DFT results

## KTaO₃ (potassium tantalate) (space group No. 221)
AM05 results
remark: without LO-TO splitting
ω_max(Γ): 519 cm^-1
expt.: highest zone-centre phonon = 546 cm⁻¹ (single crystal, 300 K, hyper-Raman scattering)

## HgCr₂S₄ (mercury chromium sulfide) (space group No. 227)
B3LYP results
remark: without LO-TO splitting
ω_max(Γ): 372 cm^-1

## KI (potassium iodide) (space group No. 225)
DFT-HSE06 results
remark: without LO-TO splitting
ω_max(Γ): 91 cm^-1
expt.: KI (Fm-3m): highest zone-centre phonon = 101 cm⁻¹ (film, far-infrared transmission)

## wurtzite aluminum nitride (space group No. 186)
PBE+D3 results
remark: without LO-TO splitting
ω_max(Γ): 722 cm^-1
expt.: AlN (F-43m): highest zone-centre phonon = 646 cm⁻¹ (film, infrared spectroscopic ellipsometry)

## rock-salt CaS (space group Fm-3m)
optB86b-vdW results
remark: without LO-TO splitting
ω_max(Γ): 232 cm^-1
expt.: highest zone-centre phonon = 232 cm⁻¹ (infrared spectroscopy)

## honeycomb lithium iridate
DFT-PBE results
remark: without LO-TO splitting
ω_max(Γ): 651 cm^-1
expt.: highest zone-centre phonon = 640 cm⁻¹ (powder, micro-Raman)

## Cu2CoSnS4 (space group I-42m)
BLYP results
remark: without LO-TO splitting
ω_max(Γ): 287 cm^-1

## cubic copper nitride
LAK results
remark: without LO-TO splitting
ω_max(Γ): 632 cm^-1
expt.: Cu3N (cubic anti-ReO3, Pm-3m): highest zone-centre phonon = 629.1 cm⁻¹ (film, FTIR reflectivity and transmissivity)